- ZrAl2O5 (space group #63): DFT-r2SCAN average volume per atom 11.1 Å3/atom
- LiZrCu4 (space group F-43m): PET-OMAD-S (machine-learned potential) average volume per atom 13.5 Å3/atom
- IrV7 (space group #139): DFT-PBEsol average volume per atom 12.9 Å3/atom
- InGa3P3Sb (space group P3m1), -1.6% biaxial strain in the (11-20) plane: DFT-PBEsol average volume per atom 23.0 Å3/atom
- ZnLa2BaO5 (space group #140): SevenNet-l3i5 (machine-learned potential) average volume per atom 15.7 Å3/atom [measured: volume = 15.38 Å³/atom (diffraction)]
- AgScBaTe2Se (space group #63): DFT-r2SCAN average volume per atom 29.0 Å3/atom
- ordered Mg0.75Zn0.25O (space group #47), (001) biaxial strain, ε = -1.2%: rigid-ion Morse (force field) average volume per atom 9.3 Å3/atom
- WPbS4 (space group #1): vdW-DF-C09 average volume per atom 21.0 Å3/atom